When hexagonal CaHgPb in P63mc is calculated with r2SCAN meta-GGA, the density is 8.87 g/cm³, the energy above competing phases is -8 meV/atom, the cohesive energy is 2.31 eV/atom and the states at Fermi level is 0.17 per eV per atom.
We ran r2SCAN meta-GGA on ScRh4Ir in C2/m and found that its width of the hyperbolic range of photon energy is 0.00 eV, its chroma C* is 9, its lightness L* is 89, its redness a* is -2, its yellowness b* is 9 and its least plasma energy over polarisations is 4.78 eV.
We ran r2SCAN meta-GGA on hexagonal Ti2Ni3Ge in P63/mmc and found that its largest atomic moment is 0.65 μB, its magnetisation is 0.28 T, its size of the spin polarisation at Fermi level is 51 % and its lead of parallel spins over the best other order is 13 meV per magnetic atom.
When monoclinic LiAgSnS3 in Cc is calculated with r2SCAN+rVV10, the magnetic moment is 0.00 μB/atom.
When CdCl2-type manganese chloride is calculated with r2SCAN+rVV10, the density is 3.10 g/cm³, the energy above competing phases is -411 meV/atom and the cohesive energy is 3.70 eV/atom. When it is measured, the density is 2.98 g/cm³ (hexagonal, 298 K) and the cohesive energy is 3.5 eV per atom (heats of formation).
When Ba2BiAlO6 in Fm-3m (temperature: 300) is calculated with Boltzmann equation in PET-MAD, on a structure that the potential relaxed and DFT didn't, the mean lattice thermal conductivity at 300 K by the Boltzmann equation in a learned potential is 5.96 W/(m K), the lattice thermal conductivity in its best direction at 300 K by the Boltzmann equation in a learned potential is 5.96 W/(m K), the lattice thermal conductivity in its worst direction at 300 K by the Boltzmann equation in a learned potential is 5.96 W/(m K), the ratio of the best direction's lattice thermal conductivity to the worst's at 300 K by the Boltzmann equation in a learned potential is 1.00, the mean lattice thermal conductivity with one isotope of each element at 300 K by the Boltzmann equation in a learned potential is 5.97 W/(m K) and the mean width of the phonons, as a share of their frequency, at 300 K by the Boltzmann equation in a learned potential is 2.7 %.
We ran r2SCAN+rVV10 on tetragonal TlGe2IBr4 in I4/mcm and found that its electron effective mass is 0.24 m_e.
When tetragonal K2TiGeSe4 in I-42m is calculated with r2SCAN+rVV10, the magnetic moment is 0.00 μB/atom.
When orthorhombic bismuth sulfide iodide in Pnma is calculated with r2SCAN+rVV10 (remark: without LO-TO splitting), the highest zone-center phonon is 283 cm-1. In the lab, BiSI (Pnma) shows a highest zone-centre phonon of 284 cm⁻¹ (film, Raman).
We ran r2SCAN meta-GGA on monoclinic NbSe4 in C2/c and found that its formation energy is -0.60 eV/atom.
When rhombohedral LaThP2 in R-3m is calculated with r2SCAN meta-GGA, the density is 6.79 g/cm³, the energy above competing phases is -4 meV/atom, the cohesive energy is 5.97 eV/atom and the states at Fermi level is 0.38 per eV per atom.
When trigonal Mg2Os(CN)6 in P-31m is calculated with r2SCAN+rVV10, the formation energy is -0.27 eV/atom.
We ran Boltzmann equation in PBEsol on monoclinic praseodymium metaborate in C2/c (temperature: 300) and found that its mean lattice thermal conductivity at 300 K by the Boltzmann equation in PBEsol is 5.16 W/(m K), its lattice thermal conductivity in its worst direction at 300 K by the Boltzmann equation in PBEsol is 3.04 W/(m K), its ratio of the best direction's lattice thermal conductivity to the worst's at 300 K by the Boltzmann equation in PBEsol is 2.95, its mean width of the phonons, as a share of their frequency, at 300 K by the Boltzmann equation in PBEsol is 1.8 % and its share of the lattice thermal conductivity that is tunnelling between modes at 300 K by the Boltzmann equation in PBEsol is 8 %.
When tetragonal Li2SrTiO4 in I-42m is calculated with r2SCAN meta-GGA, the electronic permittivity by r2SCAN is 3.43.
We ran r2SCAN meta-GGA on orthorhombic NaAuPb in Imm2 and found that its density is 9.24 g/cm³, its cohesive energy is 2.73 eV/atom and its states at Fermi level is 0.279 per eV per atom.
When tetragonal sodium lanthanum oxide in I41/amd is calculated with r2SCAN meta-GGA, the magnetic moment is 0.00 μB/atom.
We ran GGA-PBE on tetragonal Li2Hg2In in I4mm and found that its density is 8.62 g/cm³, its energy above competing phases is 11 meV/atom, its cohesive energy is 1.47 eV/atom and its states at Fermi level is 0.32 per eV per atom.
We ran r2SCAN+rVV10 on RbAu3Se2 in P-3m1 and found that its density is 8.29 g/cm³, its energy above competing phases is 24 meV/atom and its cohesive energy is 3.38 eV/atom.
When B2 CaHg is calculated with r2SCAN meta-GGA, the share of sunlight that a flat surface absorbs is 25 %, the plasmonic quality −ε1/ε2 at 555 nm is 1.65, the reflectance at 555 nm is 75 %, the transmittance of daylight through a film 10 nm thick is 54 % and the contrast of the reflectance between polarisations at 555 nm is 0 points.
When rhombohedral HfTi2Se3S3 in R3 is calculated with r2SCAN+D4, the magnetic moment is 0.00 μB/atom.
When rhombohedral CaZnB2 in R3m is calculated with isotropic Eliashberg theory in PBEsol, the superconducting temperature by isotropic Eliashberg theory is 2.0 K.
When orthorhombic RbZrSF3 in Pmma is calculated with r2SCAN+rVV10, the volume is 21.0 Å³/atom.
When orthorhombic WI2F6 in Fmm2 is calculated with r2SCAN meta-GGA, the least plasma energy over polarisations is 0.04 eV, the share of sunlight that a flat surface absorbs is 71 %, the plasmonic quality −ε1/ε2 at 633 nm is 0.00, the reflectance at 633 nm is 14 % and the contrast of the reflectance between polarisations at 633 nm is 24 points.
We ran r2SCAN meta-GGA on La2Th in Immm and found that its density is 8.12 g/cm³, its cohesive energy is 4.55 eV/atom and its states at Fermi level is 1.75 per eV per atom.
When orthorhombic RbCu2VS4 in Ama2 is calculated with r2SCAN meta-GGA, the magnetic moment is 0.00 μB/atom.
We ran r2SCAN meta-GGA on rhombohedral NaHf3N4 in R-3m and found that its density is 10.36 g/cm³, its energy above competing phases is 26 meV/atom, its cohesive energy is 6.62 eV/atom and its states at Fermi level is 0.15 per eV per atom.
When orthorhombic silver bismuth telluride in Fdd2 is calculated with r2SCAN+D4, the calculated band gap is 0.24 eV. In the lab, AgBiTe2 (rocksalt (B1), Fm-3m) shows a band gap of 0.3 eV.
When monoclinic MgCdZnP2 in P2/m is calculated with r2SCAN meta-GGA, the formation energy is -0.37 eV/atom.
We ran r2SCAN+rVV10 on tetragonal K4Sr2As2O in I4/mmm and found that its static dielectric constant is 15.4.
When In2Si2O7 in C2/m is calculated with an independent-particle absorption spectrum (r2SCAN, shifted to HSE06's gap) (remark: by direct transitions alone, 0.21 eV above the indirect gap), the photon energy at which absorption reaches 1 per μm is 4.93 eV.
When rhombohedral Zn4TeCl6 in R3 is calculated with r2SCAN+rVV10, the volume is 26.5 Å³/atom.
When cubic rubidium astatide in Fm-3m is calculated with r2SCAN+rVV10, the formation energy is -1.51 eV/atom.